* Se3Te2 (Cc), +1.2% biaxial strain in the (001) plane: HSE06+D3(BJ) calculated smallest direct gap 1.675 eV [expt.: Te0.4Se0.6 (alloy, P3121): band gap 1.25 eV (film, transmittance and reflectance)]
* trigonal InGeO₃ (P3̄1m): mTASK calculated smallest direct gap 2.979 eV
* rhombohedral In₂S₂Se (R3̄m): HSE06+D3(BJ) calculated smallest direct gap 1.338 eV
* rhombohedral CdPb₄S₄Se (R3m): PBEsol calculated smallest direct gap 0.357 eV
* orthorhombic YAlGeO₅ (Pbam): PBEsol calculated smallest direct gap 4.032 eV
* orthorhombic CdZn₂STe₂ (C222), -1% equibiaxial strain in (001): HSE06 calculated smallest direct gap 0.799 eV, energy relative to the unstrained cell 1.343 meV/atom, mean in-plane stress, positive in tension -0.877 GPa
* rhombohedral Pb₂Zn₂STe₃ (R3m): LDA calculated smallest direct gap 0.751 eV
* C4H8N2O2Se (P-1): PBEsol+D3(BJ) calculated smallest direct gap 2.499 eV